We ran r2SCAN on Ca6SnGeO2 [Pmma, #51] (superlattice, 2/2 stacking) and found that its formation enthalpy is -1.8 eV/atom.

We ran LDA on BaAuP [I-4m2] (remark: doubtful: it includes the strain energy of another functional's geometry) and found that its formation enthalpy is -0.9 eV/atom.

When MnNi5 [Amm2, #38] is calculated with LDA (remark: doubtful: it includes the strain energy of another functional's geometry), the formation enthalpy is 0.1 eV/atom.

We ran LAK on SnSiC [I-4m2, #119] (remark: doubtful: it includes the strain energy of another functional's geometry) and found that its formation enthalpy is 0.7 eV/atom.

We ran PBEsol on Ta6AgAu [P4/mmm] (2 + 2 superlattice) and found that its formation enthalpy is 0.1 eV/atom.

We ran PBEsol on RbAuC2 [P4/mmm, #123] and found that its formation enthalpy is 0.3 eV/atom.

When chalcopyrite copper indium sulfide is calculated with PBEsol, the formation enthalpy is -0.5 eV/atom. Measurements on CuInS2 (I-42d) find a formation enthalpy of -222 kJ/mol (give or take 0.034, from 902 to 1,110 K, by Knudsen-cell mass spectrometry).

When CaYSeS [P4mm] (2 + 2 superlattice) is calculated with r2SCAN, the formation enthalpy is -2.3 eV/atom.

When TaPd5 [C2/m, #12] is calculated with HSE06, the formation enthalpy is -0.5 eV/atom.

We ran r2SCAN on Mo2Ni3Pt3 [R-3m, #166] (superlattice, 2/2 stacking) (remark: doubtful: it includes the strain energy of another functional's geometry) and found that its formation enthalpy is 0.0 eV/atom.

We ran r2SCAN on chalcopyrite silver gallium sulfide [I-42d, #122] and found that its formation enthalpy is -0.6 eV/atom. Experimentally, AgGaS2 (I-42d) has a formation enthalpy of -302.8 kJ/mol (298 K, EMF).

We ran rev-vdW-DF2 on BaCa2Zn2CdIn [R3m] (1 + 1 superlattice) (remark: doubtful: it includes the strain energy of another functional's geometry) and found that its formation enthalpy is -0.3 eV/atom.

We ran PBEsol on La2TaNbO8 [Cm, #8] (superlattice, 2/2 stacking) and found that its formation enthalpy is -3.3 eV/atom.

When Zn2Hg4TeSSe4 [Cm, #8] (superlattice, 2/2 stacking) is calculated with PBEsol, the formation enthalpy is -0.3 eV/atom.

When Mg4Co2Zn3Cd3 [R-3m, #166] (superlattice, 2/2 stacking) is calculated with MACE-MPA-0 (machine-learned potential), the formation enthalpy is 0.0 eV/atom.

We ran PET-OMat-S (machine-learned potential) on HfTaMn2 [P4/mmm, #123] and found that its formation enthalpy is -0.2 eV/atom.